trigonal HfMoN2 [P-3m1] by LDA (remark: without LO-TO splitting) -> highest optical phonon frequency at Γ 600 cm-1
cubic Pb2FeBiO6 [Fm-3m], at a pressure of 7.5 GPa by PBE (remark: not the ground state) -> DOS near E_F (about ±0.2 eV) 0.249 states/eV per atom, spin polarisation near the Fermi level -79.49 %, maximum site-projected spin moment 2.180 Bohr magnetons
wurtzite CdO, (11-20) in-plane biaxial strain of +3% by PET-OMat-S (machine-learned potential) -> volume 17.4 Å³ per atom [experiment: unstrained CdO (Fm-3m): volume = 12.95 Å³/atom (diffraction)]
tetragonal CoAl3 [P4/mmm] by PBEsol -> DOS near E_F (about ±0.2 eV) 0.456 states/eV per atom, average band velocity magnitude at E_F 5.709 10⁵ m/s, Hill shear modulus 35.53 GPa, modulus of elasticity (Hill average) 96.45 GPa, C11 241.2 GPa, C12 61.32 GPa